First-principles data

rVV10 predicts that Ge2Y2Te5 (P-3m1, trigonal) (+1.5% (0001) biaxial strain) has a cell volume per atom of 32.8 A^3/atom.

In experiments on unstrained BN (F-43m), the volume is 5.91 Å³/atom (diffraction). DFT (PBEsol) gives w-BN (P63mc, hexagonal) (-1.5% (0001) biaxial strain) a cell volume per atom of 5.7 A^3/atom.

GFN1-xTB (tight binding) predicts that CuPt-ordered InP0.5As0.5 (R3m, rhombohedral) (-1% (0001) biaxial strain) has a cell volume per atom of 26.9 A^3/atom.

DFT (PBEsol) gives CaZrPd6B (P4mm) a cell volume per atom of 15.4 A^3/atom.

When unstrained InLiCs2Cl6 (R-3m) is measured, the volume is 28.02 Å³/atom (diffraction). PET-MAD-S 1.6+D3(BJ) (machine-learned potential) predicts that InLiCs2Cl6 (P4/mmm, tetragonal) (under uniaxial strain of +1.2% in the [110] direction) has a cell volume per atom of 27.9 A^3/atom.

revPBE predicts that Ga8P5As3 (Pm) (+0.5% biaxial strain in the (100) plane) has a cell volume per atom of 22.8 A^3/atom.

DFT (PBE) gives ordered Ge0.5Si0.5C (P3m1, trigonal) (+2% (0001) biaxial strain) a cell volume per atom of 11.7 A^3/atom.

As measured, unstrained Al2O3 (R-3c) has a volume of 8.47 Å³/atom (300 K, diffraction). DFT (PBEsol) gives Al2O3 (R-3, rhombohedral) (under uniaxial strain of +2% in the [0001] direction) a cell volume per atom of 9.1 A^3/atom.

PBE+U predicts that ordered Mg0.75Cd0.25 (Pm-3m, cubic) has a cell volume per atom of 22.1 A^3/atom.

DFT (PBEsol) gives HgMn2Te3 (I-4m2, tetragonal) (remark: not the ground state) a cell volume per atom of 31.6 A^3/atom.

SevenNet-0+D3(BJ) (machine-learned potential) gives PbRb2GeO4 (C2, monoclinic) a cell volume per atom of 21.1 A^3/atom.

DFT (PBEsol) gives AlSc2Y2N5 (R3m, rhombohedral) a cell volume per atom of 11.8 A^3/atom.

When IrSi (Pnma) is measured, the volume is 13.99 Å³/atom (diffraction). DFT (PBEsol) predicts that MnP-type IrSi (Pnma, orthorhombic) has a cell volume per atom of 14.0 A^3/atom.

GFN1-xTB (tight binding) gives ordered GaAs0.25P0.75 (P-43m, cubic) a cell volume per atom of 22.8 A^3/atom.

DFT (PBE) predicts that TaWSi4 (Cmmm) has a cell volume per atom of 14.2 A^3/atom.

PBE+D3(BJ) predicts that ordered In0.5Ga0.5Te (P-6m2, hexagonal) has a cell volume per atom of 32.5 A^3/atom.

MACE-MPA-0 (machine-learned potential) gives KScSn2O6 (Pmm2) a cell volume per atom of 14.0 A^3/atom.

MACE-MPA-0+D3(BJ) (machine-learned potential) predicts that Zn2SnCdO4 (Imm2, orthorhombic) has a cell volume per atom of 15.1 A^3/atom.

PET-OMAD-S (machine-learned potential) predicts that BaPCl (Cc, monoclinic) has a cell volume per atom of 29.7 A^3/atom.

MACE-MPA-0 (machine-learned potential) predicts that ordered In1.5Ga0.5O3 (R-3, rhombohedral) (ordered, space group R-3, 12% unlike pairs) has a cell volume per atom of 12.4 A^3/atom.

DFT (PBEsol) predicts that NbW3O8 (C222) has a cell volume per atom of 10.9 A^3/atom.

PET-OMat-S (machine-learned potential) predicts that AlIn2P2Sb (Imm2, orthorhombic) has a cell volume per atom of 27.5 A^3/atom.

DFT (PBEsol) predicts that Hg8S7Se (P3m1) has a cell volume per atom of 26.0 A^3/atom.

DFT (PBEsol) predicts that RuBiO3 (R3c, rhombohedral) (P = 5 GPa) has a cell volume per atom of 11.5 A^3/atom.

Stillinger-Weber (force field) gives Zn3SeTe2 (P3m1, trigonal) (+2% (0001) biaxial strain) a cell volume per atom of 27.0 A^3/atom.

DFT (PBE) gives Ni7PtSi8 (Cm, monoclinic) (P = 2.5 GPa) a cell volume per atom of 12.5 A^3/atom.

PET-OMat-S (machine-learned potential) predicts that LuMo6S8 (R-3) (+2.4% biaxial strain in the (0001) plane) has a cell volume per atom of 18.5 A^3/atom.

PBE+D3(BJ) predicts that PbSiP2 (P3m1, trigonal) (P = 8 GPa) has a cell volume per atom of 21.2 A^3/atom.

rev-vdW-DF2 gives WNbSe2Te2 (P-6m2, hexagonal) a cell volume per atom of 23.5 A^3/atom.

MACE-MPA-0 (machine-learned potential) predicts that Cu2Cl3 (R-3c) has a cell volume per atom of 18.8 A^3/atom.

MACE-MPA-0 (machine-learned potential) predicts that In3Te2S (I4/mmm, tetragonal) (P = 6 GPa) has a cell volume per atom of 25.6 A^3/atom.

rVV10 gives Mo3VTe2S6 (Pm, monoclinic) (under uniaxial strain of +1.6% in the [100] direction) a cell volume per atom of 20.8 A^3/atom.